How well do first-principles methods describe KMoPO5Cl (P4/nmm)?

Lattice constant a
- calculated, hybrid DFT (HSE06): 6.45 Å
- calculated, DFT (r2SCAN): 6.457 Å
- measured: 6.436 Å (tetragonal, 293 K, single crystal XRD)

Lattice constant c
- calculated, hybrid DFT (HSE06): 7.437 Å
- calculated, DFT (r2SCAN): 7.34 Å
- measured: 7.271 Å (tetragonal, 293 K, single crystal XRD)